We ran r2SCAN on BaPd2Zn in R-3m and found that its magnetic moment is 0.00 μB/atom.
When HfGeS in I4/mmm is calculated with r2SCAN, the density is 9.00 g/cm³, the energy above competing phases is 80 meV/atom, the cohesive energy is 5.50 eV/atom and the states at Fermi level is 0.25 per eV per atom. Experimentally, HfGeS (tetragonal, P4/nmm) has a density of 9.09 g/cm³ (X-ray density).
When CaTi$_2$O$_4$ in No. 88 is calculated with r2SCAN+U, the volume is 12.6 Å³/atom. Experiment gives CaTi2O4 (Cmcm) a volume of 10.87 Å³/atom (diffraction).
We ran r2SCAN on BeCl$_2$ (beryllium dichloride) in No. 199 and found that its magnetic moment is 0.00 μB/atom.
We ran r2SCAN on K$_2$BaGe$_4$ in No. 156 and found that its volume is 45.9 Å³/atom.
We ran optB86b-vdW on LuOCl (lutetium oxide chloride) in No. 166 and found that its calculated least direct gap is 4.78 eV.
We ran PBE on Sm$_3$Bi$_2$Te$_3$ in No. 193 (remark: 4f moments left out) and found that its magnetic moment is 0.00 μB/atom.
When NbRuSn in F-43m is calculated with r2SCAN, the density is 8.76 g/cm³, the cohesive energy is 5.52 eV/atom and the states at Fermi level is 1.518 per eV per atom.